{"formula": "Ba2SrCaSe3S", "sg": "C2/m", "case": "C2/m order with 50% unlike pairs", "xc": "N12", "harmonic average of the effective mass of holes over crystal directions [m₀]": 0.523}
{"formula": "rhombohedral Na2InBiI6", "sg": "R3", "case": "+0.5% (0001) biaxial strain", "xc": "mBEEF", "harmonic average of the effective mass of holes over crystal directions [m₀]": 0.466}
{"formula": "ilmenite zinc metastannate", "case": "-2% uniaxial strain parallel to [0001]", "xc": "PBEsol", "harmonic average of the effective mass of holes over crystal directions [m₀]": 2.692, "elastic strain energy [meV/atom]": 2.552, "uniaxial stress (tension positive) [GPa]": -3.372}
{"formula": "trigonal ScAl3B2N6", "sg": "P3m1", "case": "at 10 GPa", "xc": "PBEsol", "harmonic average of the effective mass of holes over crystal directions [m₀]": 0.893}
{"formula": "rhombohedral ordered Mg0.8Zn0.2S", "sg": "R3m", "xc": "vdW-DF2", "harmonic average of the effective mass of holes over crystal directions [m₀]": 0.649}
{"formula": "monoclinic C2N4O4Se3", "sg": "C2/c", "case": "in the unit cell of C2N4O4S3", "xc": "r²SCAN+D3(BJ)", "harmonic average of the effective mass of holes over crystal directions [m₀]": 2.787}
{"formula": "tetragonal SnSe (tin selenide)", "sg": "I4/m", "case": "(001)-plane biaxial strain: +1.6%, cell clamped out of plane", "xc": "PBEsol", "harmonic average of the effective mass of holes over crystal directions [m₀]": 0.470, "elastic strain energy [meV/atom]": 1.488, "mean in-plane stress (negative in compression) [GPa]": 0.475, "experiment": "unstrained SnSe (Pnma): hole mass 0.35 m_e (photoemission)"}
{"formula": "ScInS2", "sg": "R-3m", "xc": "PBEsol", "remark": "doubtful: the gap is so narrow that the bands may be inverted", "harmonic average of the effective mass of holes over crystal directions [m₀]": 0.261}
{"formula": "monoclinic Ba2Bi2O5", "sg": "P2_1/c", "case": "+1.5% uniaxial strain parallel to [010]", "xc": "LDA", "harmonic average of the effective mass of holes over crystal directions [m₀]": 1.495}
{"formula": "trigonal CdGeAl2O5", "sg": "P3m1", "xc": "rev-vdW-DF2", "remark": "doubtful", "harmonic average of the effective mass of holes over crystal directions [m₀]": 1.792}
{"formula": "C16H8N2", "sg": "P-1", "case": "at 1 GPa", "xc": "r²SCAN+D3(BJ)", "remark": "doubtful: the cell isn't fully relaxed", "harmonic average of the effective mass of holes over crystal directions [m₀]": 2.345}
{"formula": "monoclinic SeO2 (selenium dioxide)", "sg": "C2/c", "xc": "revTPSS", "harmonic average of the effective mass of holes over crystal directions [m₀]": 1.608}
{"formula": "tetragonal ordered Mo0.5W0.5O3", "sg": "P4mm", "xc": "r2SCAN", "remark": "doubtful", "harmonic average of the effective mass of holes over crystal directions [m₀]": 1.598}
{"formula": "CuPS3", "sg": "P42/mnm", "case": "at 4 GPa", "xc": "PBEsol", "harmonic average of the effective mass of holes over crystal directions [m₀]": 1.233}
{"formula": "hexagonal ordered GaTe0.5Se0.5", "sg": "P6_3mc", "xc": "rev-vdW-DF2", "harmonic average of the effective mass of holes over crystal directions [m₀]": 0.192, "G_H [GPa]": 16.19, "polycrystalline Young's modulus (Hill) [GPa]": 40.46, "elastic stiffness c11 [GPa]": 76.04, "elastic stiffness c12 [GPa]": 18.87}
{"formula": "tetragonal Al2GeSe", "sg": "I-42d", "xc": "PBEsol", "harmonic average of the effective mass of holes over crystal directions [m₀]": 0.521, "G_H [GPa]": 30.44, "polycrystalline Young's modulus (Hill) [GPa]": 78.19, "elastic stiffness c11 [GPa]": 85.64, "elastic stiffness c12 [GPa]": 49.09}
{"formula": "Mg3MoN4", "sg": "Pmn21", "xc": "r2SCAN", "remark": "doubtful", "harmonic average of the effective mass of holes over crystal directions [m₀]": 1.693}
{"formula": "C5H12Se4", "sg": "I-4", "xc": "r²SCAN+rVV10", "remark": "doubtful", "harmonic average of the effective mass of holes over crystal directions [m₀]": 4.130}
{"formula": "tetragonal NaInS2", "sg": "I-42d", "xc": "PBEsol", "harmonic average of the effective mass of holes over crystal directions [m₀]": 0.634}
{"formula": "orthorhombic CaSn2Te3", "sg": "Immm", "xc": "GLLB-SC", "harmonic average of the effective mass of holes over crystal directions [m₀]": 0.151}
{"formula": "trigonal Ac2SeTeH2", "sg": "P-3m1", "xc": "PBEsol", "harmonic average of the effective mass of holes over crystal directions [m₀]": 0.723, "G_H [GPa]": 43.28, "polycrystalline Young's modulus (Hill) [GPa]": 106.5, "elastic stiffness c11 [GPa]": 124.6, "elastic stiffness c12 [GPa]": 37.26}
{"formula": "tetragonal LaYO2Te", "sg": "I4mm", "xc": "PBEsol", "harmonic average of the effective mass of holes over crystal directions [m₀]": 0.457, "G_H [GPa]": 35.97, "polycrystalline Young's modulus (Hill) [GPa]": 93.77, "elastic stiffness c11 [GPa]": 172.3, "elastic stiffness c12 [GPa]": 43.56}
{"formula": "Sr2LuO3F", "sg": "P4/nmm", "xc": "PBEsol", "harmonic average of the effective mass of holes over crystal directions [m₀]": 1.409}
{"formula": "cubic La3Ag3Sb4", "sg": "I-43d", "xc": "PBEsol", "harmonic average of the effective mass of holes over crystal directions [m₀]": 0.502}